First-principles data

## Sr2HfPbO6 (space group Fm-3m)
PBE results
B0: 134 GPa

## NaLaHf2O6 (space group P4/mmm)
HSE06@PBE results
theoretical direct band gap: 5.599 eV

## 15R-SiC (space group R3m), under uniaxial strain of -0.5% in the [0001] direction
r2SCAN results
theoretical direct band gap: 3.709 eV
experiment: unstrained SiC (cubic, F-43m): smallest direct gap 6.0 eV (300 K)

## Co4Cu (space group Cm), under uniaxial strain of -3% in the [100] direction
PBEsol results
length of lattice vector a: 8.807 Å
b: 2.494 Å
unit-cell edge length c: 9.490 Å
mass density: 9.542 g/cm³
average nearest-neighbour interatomic distance: 2.392 Å
shortest Cu–X distance (X in the first shell): 2.395 Å

## In3GaO6 (space group R3), +2% (0001) biaxial strain
PBE results
length of lattice vector a: 5.564 Å
unit-cell edge length c: 14.19 Å
mass density: 6.679 g/cm³
average nearest-neighbour interatomic distance: 2.098 Å
shortest In–X distance (X in the first shell): 2.154 Å
distance from indium to the furthest atom in its first coordination sphere: 2.330 Å

## Mg3ZnO4 (space group Cmmm), -2% (001) biaxial strain
MACE-MPA-0 (machine-learned potential) results
V/N: 9.5 Å³ per atom

## Cu2RhPt (space group P3m1)
PBE results
magnetization M: 0.11 μB/atom

## Ba2HgZnO4 (space group P2), +3% biaxial strain in the (100) plane
PBE results
mean biaxial stress (tension positive): 2.825 GPa

## Zn2SSe (space group P3m1), under uniaxial strain of +1.5% in the [11-20] direction
MACE-MPA-0 (machine-learned potential) results
V/N: 22.1 Å³ per atom

## CoV2Se4 (space group C2/m)
r2SCAN results
D(E) averaged from about 0.2 eV below to about 0.2 eV above EF: 0.640 states/eV per atom

## PtCd2Zn (space group P4/mmm)
PBEsol results
lowest zone-centre optic mode frequency (negative when imaginary): 95.65 cm⁻¹

## B2 GdAu, external pressure of 4 GPa
PBE results
maximum local spin moment: 6.789 Bohr magnetons

## MoAg (space group Cmmm), applied [010]–[100] shear of +1.5%
AM05 results
D(E) averaged from about 0.2 eV below to about 0.2 eV above EF: 0.676 states/eV per atom
average band velocity magnitude at EF: 5.631 10⁵ m/s
elastic strain energy: 1.530 meV per atom
shearing stress (τ): 2.098 GPa

## InGaNSb (space group R3m), +2.4% biaxial (10-10) strain at constant perpendicular cell length
PBEsol results
remark: doubtful
average band velocity magnitude at EF: 4.164 10⁵ m/s
elastic strain energy: 11.77 meV per atom

## Sn3Si (space group R3m)
LAK results
remark: doubtful
D(E) averaged from about 0.2 eV below to about 0.2 eV above EF: 0.030 states/eV per atom

## Cs2HgSe (space group Fm-3m)
PBE+D3(BJ) results
conduction-band effective mass: 0.31 m_0

## Rb2InAlSe4 (space group I-42m)
PET-OMat-S (machine-learned potential) results
Voigt–Reuss–Hill shear modulus: 10.04 GPa
Hill Young's modulus EH: 25.72 GPa
elastic stiffness constant C11: 32.39 GPa
elastic stiffness constant C12: 10.73 GPa
elastic stiffness constant C13: 6.71 GPa
elastic stiffness constant C33: 70.27 GPa

## Tl2Ga2SbBi3 (space group Pm)
MACE-MPA-0 (machine-learned potential) results
E_form: 0.04 eV atom⁻¹

## K5AuO2I2 (space group Pbam)
PBE0 results
theoretical E_gap: 4.21 eV

## In4SbAs3 (space group P-43m)
revTPSS results
V/N: 30.2 Å³ per atom

## γ-HAlO2 (space group Cmc2_1), +1.6% (010) biaxial strain
mBJ results
conduction-band effective mass: 0.46 m_0

## Au
LDA+SOC results
theoretical E_gap: 0.00 eV
experiment: band gap 0 eV (a metal, no gap)

## HgZnSe2 (space group P6_3mc)
Stillinger-Weber (force field) results
V/N: 25.3 Å³ per atom

## Cs6ZnSnS6 (space group Cm), -1.2% (100) biaxial strain
PBEsol results
conduction-band effective mass: 0.42 m_0

## InGaAl2AsP2Sb (space group Pm), applied [001]–[010] shear of +0.75%
HSE06@PBE results
theoretical E_gap: 0.94 eV

## WTe2, sheet, +1.6% uniaxial strain in its plane, at right angles to a shortest lattice vector
HSE06@PBE results
theoretical direct band gap: 1.567 eV

## NiAs2O6 (space group P-31m), +2% (0001) biaxial strain
MACE-MPA-0 (machine-learned potential) results
elastic strain energy: 10.95 meV per atom
mean biaxial stress (tension positive): 8.274 GPa

## GaAl2N3 (space group Cm), -0.75% (010) biaxial strain
PBEsol results
distance from aluminum to the furthest atom in its first coordination sphere: 1.899 Å
out-of-plane strain ε⊥ for the (010) orientation: 0.497 %

## h-BN (space group P6_3/mmc), external pressure of 4.5 GPa
rev-vdW-DF2 results
V/N: 8.2 Å³ per atom
experiment: BN (P63/mmc) at ambient pressure: volume 9.04 Å³/atom (diffraction)

## CaPb3I8, 2D sheet, biaxial strain ε∥ = +0.75%
r²SCAN+rVV10 results
ionization energy: 6.68 eV

## Mn3NiZn4 (space group Cmmm)
LDA results
D(E) averaged from about 0.2 eV below to about 0.2 eV above EF: 0.752 states/eV per atom
spin polarization around the Fermi energy: -40.71 %
maximum local spin moment: 2.708 Bohr magnetons

## La2AgZn (space group P4/mmm)
PBE results
V/N: 27.3 Å³ per atom